HISS run on cubic cobalt aluminum silicide (Co2AlSi) in Fm-3m, No. 225, biaxial ε∥ = +0.8%, (110) plane finished: computed bandgap = 0.00 eV
hybrid DFT (HSE06) run on hexagonal calcium strontium chloride (Ca2SrCl6) in P-62m, No. 189 finished: computed bandgap = 6.13 eV
vdW-DF-cx run on cubic Sc2AgSn intermetallic in Fm-3m, No. 225, in the unit cell of Y2AgSn finished: computed bandgap = 0.00 eV
evGW@r²SCAN run on orthorhombic GeHf3O8 in Pmmm, No. 47 finished: computed bandgap = 4.08 eV
DFT (LDA) run on TiPtS2Se2 in P-3m1, at 3 GPa finished: computed bandgap = 0.00 eV
HISS run on monoclinic ordered Sn0.5Ge0.25Si0.25 in C2, No. 5 (remark: doubtful) finished: computed bandgap = 0.86 eV
DFT (LDA) run on hexagonal ordered Mo0.5W0.5Te2 in P-6m2, No. 187, superlattice, 1/1 stacking finished: computed bandgap = 0.79 eV
hybrid DFT (HSE06) run on C15 Be2Cu finished: computed bandgap = 0.00 eV
optB86b-vdW run on orthorhombic CoGe4Hf2TiV4 in Amm2, No. 38, under 15 GPa finished: computed bandgap = 0.00 eV
GW (G₀W₀@HSE06) run on monoclinic CaClO2Sb in P21/m, No. 11, biaxial ε∥ = +2%, (001) plane finished: computed bandgap = 5.47 eV
DFT (r2SCAN) run on monoclinic ordered NaAlS1.5Te0.5 in C2, No. 5 finished: computed bandgap = 3.68 eV
evGW0@r²SCAN run on Mg4SeTe3 in R3m, -2.4% biaxial strain in the (0001) plane finished: computed bandgap = 3.56 eV
WC run on alpha-rhombohedral elemental boron, uniaxial strain ∥ [11-20]: -1.5% finished: computed bandgap = 1.33 eV [experiment: unstrained B (phase not stated): band gap = 1.6 eV]
HISS run on delafossite CuO2Y in R-3m, No. 166 finished: computed bandgap = 4.50 eV [experiment: CuO2Y (phase not stated): optical gap = 3.5 eV]
DFT (r2SCAN) run on ScGe2NbO8 in I-4 finished: computed bandgap = 3.39 eV
DSH run on rhombohedral ordered In0.5Al0.5N in R-3m, No. 166, biaxial ε∥ = +3.6%, (0001) plane finished: computed bandgap = 2.39 eV [experiment: In0.5Al0.5N (alloy, wurtzite, P63mc): optical gap = 2.56 eV (film, sputtered on sapphire, degenerate n-type 10^20-10^21 cm-3, Burstein-Moss shifted)]
GW (G₀W₀@PBE) run on trigonal ordered AlAs0.25P0.75 in P3m1, No. 156 finished: computed bandgap = 2.40 eV
HISS run on tetragonal MoRuNi2 intermetallic in I4/mmm, No. 139 finished: computed bandgap = 0.00 eV
hybrid DFT (HSE06) run on rhombohedral indium tungsten oxide (In6WO12) in R-3, No. 148, biaxial ε∥ = -3%, (0001) plane finished: computed bandgap = 3.84 eV
hybrid DFT (HSE06) run on BaY2Se3 in P-3m1 finished: computed bandgap = 0.00 eV
HSE03 run on rhombohedral scandium indium gallium nitride (Sc3In3GaN7) in R3m, No. 160, (0001) biaxial strain, ε∥ = +1%, ε⊥ = 0 finished: computed bandgap = 1.54 eV
DFT-PBEsol run on FeAl2 in Fddd finished: computed bandgap = 0.17 eV
DFT-PBEsol run on tetragonal strontium platinum hydride (Sr2PtH4) in I4/mmm, No. 139, biaxial ε∥ = +2%, (001) plane finished: computed bandgap = 1.21 eV
DFT-PBEsol run on monoclinic BInPSb in P21/m, No. 11 finished: computed bandgap = 0.00 eV
hybrid DFT (HSE06) run on triclinic AuHSe in P-1, No. 2 finished: computed bandgap = 0.00 eV
hybrid DFT (HSE06) run on hexagonal sodium thallium sulfide (NaTlS2) in P-6m2, No. 187 finished: computed bandgap = 1.80 eV
HSE12s run on NbO in Pm-3m finished: computed bandgap = 0.00 eV [experiment: band gap = 0 eV (a metal, no gap)]
DFT (r2SCAN) run on tetragonal OsGaAl intermetallic in I4mm, No. 107 finished: computed bandgap = 0.35 eV
hybrid DFT (HSE06) run on MoTi2Al in Fm-3m, on the lattice of MoMn2Al finished: computed bandgap = 0.00 eV
DD-RSH-CAM run on tetragonal copper aluminum iodide (CuAlI4) in I-4, No. 82 finished: computed bandgap = 5.12 eV
optB86b-vdW run on trigonal ordered Rb0.5Cs0.5ZnP in P-3m1, No. 164 finished: computed bandgap = 0.63 eV
DFT (LDA) run on rhombohedral ordered Mg0.4Zn0.6S0.2Se0.8 in R3m, No. 160 finished: computed bandgap = 1.73 eV